{"compound": "Ta3VN4", "space_group": "P-6m2", "method": "r2SCAN meta-GGA", "E_f [eV per atom]": -1.3}
{"compound": "WCu2O4", "space_group": "I-42d", "method": "r2SCAN+U+rVV10", "E_f [eV per atom]": -1.3}
{"compound": "NbBiRb2O6", "space_group": "Amm2", "method": "r2SCAN meta-GGA", "E_f [eV per atom]": -1.9}
{"compound": "Cs12As4Se11", "space_group": "P1", "method": "HSE06+D3", "E_f [eV per atom]": -1.0}
{"compound": "B4 MgSe", "method": "r2SCAN meta-GGA", "E_f [eV per atom]": -1.5, "expt.": "MgSe (Fm-3m): formation enthalpy -293 kJ/mol (powder, tabulated experimental enthalpy)"}
{"compound": "ordered IrAsTe0.375Se0.625", "space_group": "P1", "method": "r2SCAN+rVV10", "E_f [eV per atom]": -0.5}
{"compound": "Hf4Mg2LiB12H", "space_group": "R3m", "method": "r2SCAN meta-GGA", "E_f [eV per atom]": -0.7}
{"compound": "Bi2Ge3Se6", "space_group": "R-3m", "method": "r2SCAN+D4", "E_f [eV per atom]": -0.3}
{"compound": "TcAs23Te24Se24", "space_group": "P1", "method": "r2SCAN+rVV10", "E_f [eV per atom]": 0.0}
{"compound": "Mg3Cs2O4", "space_group": "Ibam", "method": "HSE06 hybrid DFT", "E_f [eV per atom]": -2.1}
{"compound": "Zr2SiAsSeS", "space_group": "P-4m2", "method": "r2SCAN meta-GGA", "E_f [eV per atom]": -1.3}
{"compound": "BeHgF4", "space_group": "Ama2", "method": "r2SCAN meta-GGA", "E_f [eV per atom]": -2.5}
{"compound": "RuBa3O5", "space_group": "P4/mmm", "method": "r2SCAN meta-GGA", "E_f [eV per atom]": -2.4}
{"compound": "In2Ni3Sb", "space_group": "P-6m2", "method": "r2SCAN meta-GGA", "E_f [eV per atom]": -0.2}
{"compound": "PbCu16In8B7Se31Cl", "space_group": "P1", "method": "r2SCANh", "E_f [eV per atom]": -0.4}
{"compound": "ordered Sn0.75Ge0.25O2", "space_group": "P2/m", "method": "r2SCAN meta-GGA", "E_f [eV per atom]": -1.8}
{"compound": "MgLa2Si2", "space_group": "P4/mbm", "method": "r2SCAN meta-GGA", "E_f [eV per atom]": -0.7}
{"compound": "Zr3N2Cl2", "space_group": "P63/mmc", "method": "r2SCAN meta-GGA", "E_f [eV per atom]": -1.9}
{"compound": "CaZr2O4", "space_group": "Cmcm", "method": "r2SCAN meta-GGA", "E_f [eV per atom]": -3.2}
{"compound": "Zn3H2O2", "space_group": "P-4m2", "method": "r2SCAN meta-GGA", "E_f [eV per atom]": -0.9}
{"compound": "HgCu12Sr5Si6Se24", "space_group": "C2", "method": "r2SCAN meta-GGA", "E_f [eV per atom]": -0.7}
{"compound": "ordered Ba0.75Sr0.25O", "space_group": "Pm-3m", "method": "r2SCAN meta-GGA", "E_f [eV per atom]": -2.8}
{"compound": "Ruddlesden-Popper SnBa2O4", "method": "r2SCAN meta-GGA", "E_f [eV per atom]": -2.6}
{"compound": "BiTl2RbSe3", "space_group": "P213", "method": "r2SCAN+rVV10", "E_f [eV per atom]": -0.7}